[PET-OMAD-S (machine-learned potential)] hexagonal intermetallic BaMgCd (P-6m2, no. 187): lowest optical-branch frequency at the BZ center (negative for an imaginary mode) = 72.99 1/cm
[DFT-HSE06] rhombohedral lead magnesium sulfide Pb4MgS5 (R-3m, no. 166), at the lattice parameters of Pb4CdS5: lowest optical-branch frequency at the BZ center (negative for an imaginary mode) = 29.43 1/cm
[PBEsol+U] wurtzite ZnS (P63mc), +2.25% shear strain between [0001] and [1-100]: lowest optical-branch frequency at the BZ center (negative for an imaginary mode) = 74.35 1/cm, mean high-frequency relative permittivity = 5.589, polarization-averaged long-wavelength refractive index = 2.364 [expt.: unstrained ZnS (F-43m): refractive index 2.37 (at 589 nm); unstrained ZnS (zincblende, F-43m): electronic permittivity 5]
[DFT-PBEsol] tetragonal Ni4Nb4SiGe3 (I4mm, no. 107), +1.5% strain along the [110] axis, no transverse cell relaxation: lowest optical-branch frequency at the BZ center (negative for an imaginary mode) = 107.2 1/cm